Computed values

r2SCAN predicts that Hf2SnGeO8 (Immm) has an atomic volume of 11.6 Å3/atom.
PBEsol predicts that ScInGa2O6 (Cm) (+1% biaxial strain in the (001) plane) has an atomic volume of 12.2 Å3/atom.
rev-vdW-DF2 gives GeSb2Se4 (I-4m2) an atomic volume of 26.2 Å3/atom.
PBEsol predicts that LaPt5 (P6/mmm) has an atomic volume of 18.2 Å3/atom. Experimentally, it has a volume of 18.42 Å³/atom (diffraction).
PBEsol gives ScCu2AlO4 (C2/m) an atomic volume of 11.3 Å3/atom.
PBE gives CsCl-type RbBr (Pm-3m) an atomic volume of 37.0 Å3/atom. In experiments on RbBr (Fm-3m), the volume is 40.65 Å³/atom (diffraction).
PET-OMat-S (machine-learned potential) gives Hf3N2O3 (Cmcm) (at 6 GPa) an atomic volume of 13.7 Å3/atom.
PBE gives ordered Sn0.5Ge0.5O2 (Pmn21) an atomic volume of 11.1 Å3/atom.
PET-OMat-S (machine-learned potential) predicts that CrAs (P63/mmc) has an atomic volume of 16.5 Å3/atom. Measurements on CrAs (Pnma) find a volume of 15.57 Å³/atom (diffraction).
PET-OMat-S (machine-learned potential) gives RhCo2Al6 (P4/mmm) (at 4 GPa) an atomic volume of 15.1 Å3/atom.
SevenNet-l3i5+D3(BJ) (machine-learned potential) predicts that SrAl6ZrO12 (C2) has an atomic volume of 12.0 Å3/atom.
r²SCAN+SOC predicts that Pb3SnTi2O9 (Cm) has an atomic volume of 13.1 Å3/atom.
MACE-MPA-0 (machine-learned potential) gives LaLuAl2O6 (P-3m1) an atomic volume of 12.5 Å3/atom.
PET-OMat-S (machine-learned potential) gives Sc2InN3 (C2/m) an atomic volume of 12.0 Å3/atom.
SevenNet-l3i5+D3(BJ) (machine-learned potential) predicts that Na2BiNbO6 (R3) has an atomic volume of 12.7 Å3/atom.
PET-MAD-S 1.6 (machine-learned potential) predicts that CPb3 (P-4m2) (+2% biaxial strain in the (001) plane) has an atomic volume of 28.3 Å3/atom.
SevenNet-l3i5 (machine-learned potential) gives B2 TiNi (Pm-3m) an atomic volume of 13.5 Å3/atom. As measured, TiNi (P21/m) has a volume of 13.64 Å³/atom (diffraction).
PBE+D3(BJ) predicts that CaFCl (P63/mmc) (-1% biaxial strain in the (11-20) plane) has an atomic volume of 18.0 Å3/atom. In the lab, unstrained CaFCl (P4/nmm) shows a volume of 17.23 Å³/atom (diffraction).
PET-OMAD-S (machine-learned potential) gives beta-quartz GeO2 (P6222) an atomic volume of 16.4 Å3/atom. Experiment gives GeO2 (P42/mnm) a volume of 9.23 Å³/atom (diffraction).
PBEsol predicts that GaB2N2P (P3m1) (at 4 GPa) has an atomic volume of 9.5 Å3/atom.
GFN1-xTB (tight binding) predicts that Ti5HfCN5 (Cm) (+0.5% uniaxial strain along [100]) has an atomic volume of 9.5 Å3/atom.
MACE-MPA-0 (machine-learned potential) predicts that VZn3 (Pm-3m) has an atomic volume of 14.0 Å3/atom. Measurements on VZn3 (Pm-3m) find a volume of 14.24 Å³/atom (diffraction).
SevenNet-0 (machine-learned potential) gives EuGe2-type CaSi2 (P-3m1) an atomic volume of 21.7 Å3/atom. In experiments on it, the volume is 22.25 Å³/atom (diffraction).
PBE predicts that SiCO4 (C2) has an atomic volume of 14.0 Å3/atom.
PBEsol gives Zr2AlC MAX phase (-2% biaxial strain in the (0001) plane) an atomic volume of 16.5 Å3/atom.
PBEsol gives PdNi3 (R-3m) an atomic volume of 11.6 Å3/atom.
PBEsol predicts that W3TiSi5 (Cm) has an atomic volume of 14.1 Å3/atom.
r2SCAN predicts that YInSc8Ga2N12 (C2/m) has an atomic volume of 11.5 Å3/atom.
PET-OMAD-S (machine-learned potential) gives CuInO2 (R3m) (+1.5% uniaxial strain along [11-20]) an atomic volume of 13.4 Å3/atom. In the lab, unstrained CuInO2 (R-3m) shows a volume of 13.60 Å³/atom (diffraction).
MACE-MPA-0 (machine-learned potential) gives CuScSiO4 (I212121) (at 3 GPa) an atomic volume of 11.8 Å3/atom.
MACE-MPA-0 (machine-learned potential) predicts that Pt2Mo-type VNi2 (Immm) has an atomic volume of 11.6 Å3/atom. In experiments on VNi2 (Immm), the volume is 11.57 Å³/atom (diffraction).
SevenNet-0 (machine-learned potential) predicts that B2 ZrRh has an atomic volume of 18.1 Å3/atom. When ZrRh (Pm-3m) is measured, the volume is 17.89 Å³/atom (diffraction).